Q: What does rVV10 give for orthorhombic Cu<sub>2</sub>Y in #74?
A: The volume is 18.3 Å³/atom.
Experiment gives it a volume of 18.07 Å³/atom (diffraction).

Q: What does vdW-DF-cx give for orthorhombic CuCa<sub>2</sub>O<sub>3</sub> in #71?
A: The volume is 12.3 Å³/atom.
Experimentally, it has a volume of 12.56 Å³/atom (diffraction).

Q: What does r2SCAN0 give for hexagonal TaPbSe<sub>2</sub> in #187?
A: The volume is 24.1 Å³/atom.
In the lab, it shows a volume of 23.96 Å³/atom (diffraction).

Task: estimate the BLYP result for monoclinic W<sub>2</sub>YbLiO<sub>8</sub> in #13.
Answer: volume 12.9 Å³/atom
As measured, W2YbLiO8 (P2/c) has a volume of 11.82 Å³/atom (diffraction).

Q: What does RPBE give for zinc-blende HgSe in #216?
A: The volume is 32.1 Å³/atom.
In the lab, it shows a volume of 28.15 Å³/atom (diffraction).

Q: What does PBEsol, at 300 K with vibrations, on the crystal relaxed again in that give for GdFeO3-type TiYO<sub>3</sub>?
A: The volume is 11.4 Å³/atom.
As measured, it has a volume of 11.47 Å³/atom (127 K, diffraction).

Task: estimate the revTPSS result for tetragonal KO<sub>2</sub>.
Answer: volume 17.7 Å³/atom
When it is measured, the volume is 18.16 Å³/atom (diffraction).

Q: What does LAK give for monoclinic LaPO<sub>4</sub>?
A: The volume is 13.1 Å³/atom.
In experiments on it, the volume is 12.66 Å³/atom (diffraction).

Task: estimate the revTPSS result for orthorhombic ZnGeN<sub>2</sub>.
Answer: volume 11.6 Å³/atom
In experiments on ZnGeN2 (Pna21), the volume is 11.40 Å³/atom (diffraction).

Q: What does DFT-PBE give for orthorhombic Ir<sub>2</sub>S<sub>3</sub> in #60?
A: The volume is 16.0 Å³/atom.

Task: estimate the DFT-PBEsol result for CsLiSO4 in Pnma.
Answer: volume 16.1 Å³/atom
Experimentally, CsLiSO4 (Pnma) has a volume of 16.19 Å³/atom (diffraction).

Task: estimate the LAK result for brucite Mg(OH)2 in P-3m1.
Answer: volume 8.1 Å³/atom
Experiment gives it a volume of 8.20 Å³/atom (diffraction).